In the lab, Mg0.5Zn0.5O (alloy, P63mc) shows a band gap of 4.5 eV (film). When ordered Mg₀.₅Zn₀.₅O (space group R3̄m) ((0001) in-plane biaxial strain of +1.2%) is calculated with optB88-vdW, the theoretical minimum vertical band gap is 2.797 eV.
We ran HSE06+D3(BJ) on TiSiC₂ (space group P3m1) ((0001) in-plane biaxial strain of -1%) and found that its theoretical E_g is 1.84 eV.
When La₂YAl₃O₉ (space group Cmmm) ((001) in-plane biaxial strain of +2.4%) is calculated with DFT-PBE, the longest La bond length in the first coordination shell is 2.810 Å and the out-of-plane strain normal to (001) is -1.648 %.
When In₂PI (space group P3m1) ((0001) in-plane biaxial strain of +1.6%) is calculated with PBE+D3(BJ), the DOS near E_F (about ±0.4 eV) is 0.224 states/eV per atom, the E_strained − E_unstrained is 3.202 meV/atom and the avg. in-plane stress (+ = tension) is 1.120 GPa.
We ran MACE-MPA-0 (machine-learned potential) on ZrW₄Ti₃Si₈ (space group Pm) (remark: doubtful: it relaxed to a cell whose proportions differ from the given one's by over 8%) and found that its V/N is 14.7 Å³/atom.
When GaInAl₂O₆ (space group P3̄m1) is calculated with DFT-PBEsol, the directionally averaged hole effective mass (harmonic mean) is 1.448 m₀, the G_Hill is 94.65 GPa, the VRH Young's modulus is 246.1 GPa, the elastic modulus C11 is 319.8 GPa and the elastic modulus C12 is 175.6 GPa.
We ran GW (G0W0@PBE) on ScIn₂GaO₆ (space group R3) ((0001) in-plane biaxial strain of +2%) and found that its theoretical minimum vertical band gap is 3.308 eV.
When NiTi2P2O10 (P21/c) is measured, a = 7.383, b = 7.323, c = 7.344 Å (powder X-ray diffraction, on the paper's own axes). When NiTi₂P₂O₁₀ (space group P2₁/c) is calculated with PBE+U, the lattice parameter along the a axis is 7.420 Å, the lattice parameter b is 7.446 Å, the unit-cell edge length c is 7.424 Å and the lattice angle β of the conventional cell is 119.6 deg.
Experimentally, HfO2 (phase not stated) has a band gap of 5.6 eV. We ran PBE0 on rutile hafnium oxide and found that its theoretical E_g is 6.33 eV.
When SiGe3O8 (space group Immm) is calculated with PBE+D3(BJ), the V/N is 9.3 Å³/atom.
We ran DFT-PBE on SnMoS4 (space group Imma) and found that its DOS near E_F (about ±0.4 eV) is 0.497 states/eV per atom.
In the lab, unstrained AgO (monoclinic, P21/c) shows a band gap of 0.7 eV. We ran DFT-PBEsol on AgO (space group P42/mmc) (-0.8% biaxial strain in the (001) plane) and found that its theoretical E_g is 0.00 eV.
When Cd₂BeS₃ (space group P3m1) is calculated with DFT-PBEsol, the ρ_calc is 4.335 g/cm^3, the mean NN distance is 2.307 Å, the lattice parameter along the a axis is 3.867 Å, the unit-cell edge length c is 9.764 Å and the mean distance d_avg of the 4 nearest atoms from the Be site is 2.242 Å.
When unstrained Lu2Zn17 (R-3m) is measured, the volume is 15.85 Å³/atom (diffraction). We ran DFT-r2SCAN on Lu₂Zn₁₇ (space group R3̄m) ((0001) in-plane biaxial strain of +2.4%) and found that its V/N is 15.7 Å³/atom.
We ran rev-vdW-DF2 on TaWSe4 (space group P2/m) and found that its mean distance d_avg of the 6 nearest atoms from the W site is 2.570 Å.
When BaMgTi2O6 (space group Pmm2) is calculated with HSEsol, the theoretical E_g is 4.21 eV.
When Ag2CuSn (space group P3m1) (at 2.5 GPa) is calculated with DFT (LDA) (remark: doubtful: the k-mesh, or the interpolation on it, may be too coarse), the DOS near E_F (about ±0.2 eV) is 0.345 states/eV per atom and the average Fermi velocity is 9.314 10⁵ m/s.
We ran DFT (LDA) on TiCrN₂ (space group Imma) and found that its DOS near E_F (about ±0.4 eV) is 0.611 states/eV per atom, its spin polarization near the Fermi level is 22.98 % and its largest local spin magnetic moment μ_spin is 2.124 μ_B.
When ZnCdNi4O8 (space group F-43m) (spins ferromagnetic) is calculated with DFT-PBEsol, the magnetic moment is 0.28 μB/atom.
We ran PET-OMAD-S+D3(BJ) (machine-learned potential) on ordered AlSb₀.₂₅As₀.₇₅ (space group P4̄3m) ((001) in-plane biaxial strain of +1.5%) and found that its V/N is 24.0 Å³/atom.
We ran optB88-vdW on PdMoTe4 (space group P2/m) and found that its formation energy is -0.07 eV atom⁻¹.
When titanium (space group Fm3̄m) is calculated with DFT-PBEsol, the DOS near E_F (about ±0.2 eV) is 1.641 states/eV per atom, the average Fermi velocity is 3.568 10⁵ m/s and the E − E_bcc is -46.02 meV/atom.
When B6N5Sb (space group P-62m) is calculated with DFT (LDA), the formation energy is -0.56 eV atom⁻¹.
When PbSi₂N₄ (space group P2₁/m) is calculated with DFT-PBE, the directionally averaged hole effective mass (harmonic mean) is 1.431 m₀.
We ran r2SCAN+rVV10 on In3B4P7 (space group Cm) (at 2 GPa) and found that its V/N is 19.4 Å³/atom.
When Cs2YAsSe (space group P-6m2) is calculated with DFT-PBEsol, the V/N is 42.6 Å³/atom.
In the lab, ZnO (P63mc) shows a band gap of 3.3 eV (298 K). When rock-salt ZnO (space group Fm-3m) is calculated with DFT-PBEsol, the theoretical minimum vertical band gap is 1.883 eV.
We ran DFT (LDA) on anatase-type tin dioxide (space group I4₁/amd) (under uniaxial strain of +3% in the [001] direction, other dimensions fixed) and found that its mean NN distance is 2.058 Å, its smallest first-neighbour distance of oxygen is 2.058 Å and its longest O bond length in the first coordination shell is 2.101 Å.
When Na₂MnFeF₆ (space group C2/m) is calculated with DFT-r2SCAN (remark: not the ground state; doubtful: it includes the strain energy of another functional's geometry), the formation energy is -2.76 eV atom⁻¹.
We ran DFT-PBE on FeNi₂O₃ (space group P3̄m1) ((101̄0) in-plane biaxial strain of +1.6%) (remark: not the ground state) and found that its magnetic moment is 1.29 μB/atom.
We ran r2SCAN+rVV10 on Mo₄S₂Se₃Te₃ (space group P3m1) and found that its lowest zone-centre optic mode frequency (negative when imaginary) is 16.46 cm-1.
Measurements on unstrained GaP (F-43m) find a volume of 20.24 Å³/atom (diffraction). When hexagonal gallium phosphide ((112̄0) in-plane biaxial strain of +4.5%) is calculated with PBE+D3(BJ), the V/N is 22.1 Å³/atom.